Calculated properties

Within LDA, K3NaCrCl6 (R-3m, no. 166) is found to have an average volume per atom of 26.3 Å^3/atom.

ilmenite-type manganese metastannate (R-3, no. 148) (+1.5% uniaxial strain along [1-100]) was studied in PBEsol, where its maximum site-projected spin moment equals 4.305 μB, its E_strain equals 1.309 meV/atom and its uniaxial tensile stress (negative in compression) equals 2.454 GPa.

ZrTi3Si2Ge2 (Pm, no. 6) was studied in PBE, where its N(E) within ~0.2 eV of EF equals 0.321 states/eV per atom.

Measurements on unstrained GaAs0.5Sb0.5 (alloy, F-43m) find a band gap of 0.81 eV. CuAu-ordered Ga2SbAs (P-4m2) (+1% biaxial strain in the (001) plane, other dimensions held) was studied in HSE06, where its theoretical direct band gap equals 0.282 eV.

Within PBE, RuCo2IrSi8 (R3m, no. 160) is found to have an average volume per atom of 14.1 Å^3/atom.

LaSi2NbO8 (I-4m2, no. 119) (+1.6% biaxial strain in the (100) plane) was studied in HSE06@PBE, where its theoretical band gap equals 4.10 eV.

In experiments on K2AgAs (C2221), the volume is 29.86 Å³/atom (diffraction). K2AgAs (P63/mmc, no. 194) was studied in PET-MAD-S 1.6 (machine-learned potential), where its average volume per atom equals 28.9 Å^3/atom.

Within LDA, MoSSe (P63mc, no. 186) (+0.8% uniaxial strain along [1-100]) (remark: doubtful) is found to have an electron band mass of 0.53 m0.

In experiments on MoO3 (Pnma), the volume is 12.68 Å³/atom (293 K, diffraction). Within r2SCAN, molybdenum trioxide (MoO3) (Pm-3m, no. 221) is found to have an average volume per atom of 13.6 Å^3/atom.

PbSiCSn (P3m1, no. 156) (at 1.5 GPa) was studied in rev-vdW-DF2, where its theoretical band gap equals 0.00 eV.

Within PBE+D3(BJ), WVS2Se2 (P3m1, no. 156) is found to have a cell parameter a of 3.215 Å, a lattice parameter c of 12.23 Å, a D_calc of 6.931 g/cm3, an average distance from each atom to its closest neighbor of 2.419 Å, a shortest W–neighbor distance in the first coordination shell of 2.409 Å and a largest W–ligand distance in the first coordination shell of 2.532 Å.

TaZr3C4 (P-6m2, no. 187) was studied in PBE (remark: doubtful), where its N(E) within ~0.2 eV of EF equals 0.239 states/eV per atom.

Within PBEsol, Na2V3S6Te (P-62m, no. 189) (+2.25% shear strain between [0001] and [1-100]) is found to have a theoretical band gap of 0.00 eV.

Within optB88-vdW, GST124 (GeSb2Te4) (R3m, no. 160) is found to have an average volume per atom of 33.2 Å^3/atom.

Within PBE, ScIn2GaN4 (P3m1, no. 156) (at 7.5 GPa) (remark: doubtful) is found to have a static dielectric constant of 12.5.

Within PBEsol, fluorite PrO2 (at 8 GPa) is found to have a lowest zone-center optical phonon frequency (negative if imaginary) of 321.2 cm^-1.

LiHS (Ama2) (+4.5% shear strain between [001] and [010]) was studied in PW91, where its orientationally averaged electronic relative permittivity εr,∞ equals 3.193 and its n_avg (long-wavelength limit, mean over directions) equals 1.787.

Within r2SCAN+D3(BJ)+SOC, SnZrNb2S8 (P3m1) (+0.8% biaxial strain in the (0001) plane) is found to have a N(E) within ~0.4 eV of EF of 0.344 states/eV per atom.

VRe3P4 (Pmm2, no. 25) was studied in LDA, where its theoretical band gap equals 0.00 eV.

Within r2SCAN+D3(BJ)-ATM, YScGa6N8 (C2/m) is found to have a formation energy from the elements of -0.61 eV/atom.

Within r2SCAN, Nb6PtAu (Pm-3, no. 200) (-2.4% biaxial strain in the (001) plane, other dimensions held) is found to have an average distance from each atom to its closest neighbor of 2.593 Å, a shortest Pt–neighbor distance in the first coordination shell of 2.825 Å and a largest Pt–ligand distance in the first coordination shell of 2.877 Å.

Within r2SCAN+rVV10, beta-silicon nitride (started as P63) is found to have a ΔE relative to P63/m of 0.00 meV/atom.

Sn3Ge2SiN8 (Pm, no. 6) (-2% biaxial strain in the (001) plane) was studied in r2SCAN, where its largest N–ligand distance in the first coordination shell equals 2.077 Å and its strain perpendicular to the (001) plane equals 1.905 %.

Ba3Ti2SnO9 (Pmm2, no. 25) was studied in PBEsol, where its electron band mass equals 1.46 m0.